Computed values

We ran r²SCAN on La2Ni3PdGa4 in P-4m2 and found that its formation energy is -0.63 eV per atom.
When C14H11N5 in P-1 is calculated with r²SCAN+rVV10, the bulk modulus is 14 GPa.
We ran r²SCAN on Ti3MnRu2Al3 in P-62m and found that its mean Bader charge (Ti) is 1.21 e, its mean Bader charge (Mn) is -2.11 e, its mean Bader charge (Ru) is -2.40 e and its mean Bader charge (Al) is 1.09 e.
We ran r²SCAN on CuPdPtSe4 in Imma and found that its electrons per atom (filled shells, Cu 3d) is 9.7, its band centre from the Fermi level (filled shells, Cu 3d) is -2.77 eV, its electrons per atom (filled shells, Pd 4d) is 8.8, its band centre from the Fermi level (filled shells, Pd 4d) is -3.89 eV, its electrons per atom (filled shells, Pt 5d) is 8.5 and its band centre from the Fermi level (filled shells, Pt 5d) is -4.48 eV.
We ran r²SCAN+U on ZnFeTi(PO4)3 in R3c and found that its electrons per atom (filled shells, Zn 3d) is 10, its band centre from the valence band top (filled shells, Zn 3d) is -4.43 eV, its electrons per atom (filled shells, Fe 3d) is 5.6, its band centre from the valence band top (filled shells, Fe 3d) is -5.49 eV, its electrons per atom (filled shells, Ti 3d) is 1.9 and its band centre from the valence band top (filled shells, Ti 3d) is -4.08 eV.
When C15H11BrO in P-1 is calculated with r²SCAN+rVV10, the formation energy is -0.03 eV per atom.
We ran r²SCAN+rVV10 on C10H16BrN3 in Cc and found that its shear modulus is 3.6 GPa, its Young's modulus is 9.7 GPa, its Poisson ratio is 0.36, its density is 1.48 g/cm³, its hydrostatic bulk modulus is 10.7 GPa and its universal anisotropy index is 2.2.
When Hf2Co in Pnma is calculated with r²SCAN, the field gradient Vzz (Co) is 3.44 ×10²¹ V/m², the field gradient's asymmetry (Co) is 0.53, the quadrupole coupling size (Co) is 34.9 MHz and the highest NQR line (Co) is 7.27 MHz.
We ran r²SCAN+rVV10 on AgSn3Se4 in I4/mmm and found that its formation energy is -0.38 eV per atom.
When PtBiAs in P213 is calculated with r²SCAN, the nearest neighbours (Pt–As) is 2.55 Å and the nearest neighbours (Bi–As) is 2.73 Å.
When Nb6RhAl in Pm-3 is calculated with r²SCAN, the states at the Fermi level is 0.95 per eV per atom.
When Ru4RhAl5 in P4/mmm is calculated with r²SCAN, the mean Bader charge (Ru) is -2.11 e, the mean Bader charge (Rh) is -1.92 e and the mean Bader charge (Al) is 2.07 e.
When Sr3LaMn4O12 in P-42m is calculated with HSE06, the sizes of the largest moments within atomic spheres (Mn) is 2.90 μB.
When Re3Se4Br in P21/c is calculated with r²SCAN, the nearest neighbours (Re–Se) is 2.50 Å and the nearest neighbours (Re–Br) is 2.64 Å.
We ran r²SCAN on Tb3Ni6Ga2 in Im-3m and found that its states at the Fermi level per eV per atom of its element (Tb 5d) is 0.80, its states at the Fermi level per eV per atom of its element (Ni 3d) is 0.46, its states at the Fermi level per eV per atom of its element (Ga 4s) is 0.051 and its states at the Fermi level per eV per atom of its element (Ga 4p) is 0.69.
As measured, C4H4Li2O6 (C2) has a volume of 9.17 Å³/atom (120 K, diffraction). When dilithium tartrate (C4H4Li2O6) in C2 is calculated with r²SCAN+rVV10, the volume is 9.0 Å³ per atom.